Computed values

Q: What does DFT-r2SCAN give for SrI2 (Fm-3m) (+1.5% equibiaxial strain in (001)) (remark: doubtful)?
A: The CBM effective mass is 0.53 mₑ.

Q: What does MACE-MPA-0 (machine-learned potential) give for chalcopyrite CdGeAs2 (-0.75% equibiaxial strain in (001))?
A: The cell volume per atom is 26.2 Å³/atom.

Q: What does DFT-PBEsol give for high quartz (SiO2) (+3% equibiaxial strain in (0001))?
A: The E_strained − E_unstrained is 10.48 meV/atom and the mean in-plane normal stress in the tension-positive convention is 4.221 GPa.

Q: What does MACE-MPA-0+D3(BJ) (machine-learned potential) give for Ga2NP (R3m)?
A: The cell volume per atom is 15.6 Å³/atom.

Task: estimate the revPBE result for ordered Ba0.5Ca0.5HfO3 (P4/mmm) (P = 5 GPa).
Answer: cell volume per atom 14.2 Å³/atom

Q: What does DFT-PBEsol give for ordered Ti3Al0.5In0.5C (Pmma) (-1.5% equibiaxial strain in (100))?
A: The lattice parameter a is 5.953 angstrom, the unit cell dimension b is 4.107 angstrom, the unit cell dimension c is 11.62 angstrom, the ρ_calc is 5.293 g/cm^3, the average nearest-neighbor distance is 2.230 angstrom and the minimum first-shell distance around Al is 2.845 angstrom.

Task: estimate the MACE-MPA-0 (machine-learned potential) result for ordered Sc0.5In0.5N (R-3m) (+1% equibiaxial strain in (0001)).
Answer: cell volume per atom 12.3 Å³/atom

Q: What does optB88-vdW give for ReMoS3Se (P3m1)?
A: The DOS near EF (about ±0.2 eV) is 0.507 states/eV per atom.

Q: What does DFT-PBE give for ordered Hf0.5Zr0.5SiO4 (I-4) (ε_[001] = +2%, uniaxial)?
A: The orientationally averaged effective hole mass (harmonic average) is 1.540 mₑ.

When Ag3Sb (Pmm2) is measured, the formation enthalpy is -0.5199 kJ/mol (powder, EMF).
Task: estimate the DFT-r2SCAN result for Ag3Sb (P-6m2) (remark: doubtful: it includes the strain energy of another functional's geometry).
Answer: formation energy per atom 0.18 eV per atom

Q: What does PET-OMat-S (machine-learned potential) give for NiAuSn8 (C222)?
A: The cell volume per atom is 25.0 Å³/atom.

Task: estimate the DFT-HSE06 result for Ca2ZrTiO6 (Amm2).
Answer: calculated direct gap Eg,dir 4.465 eV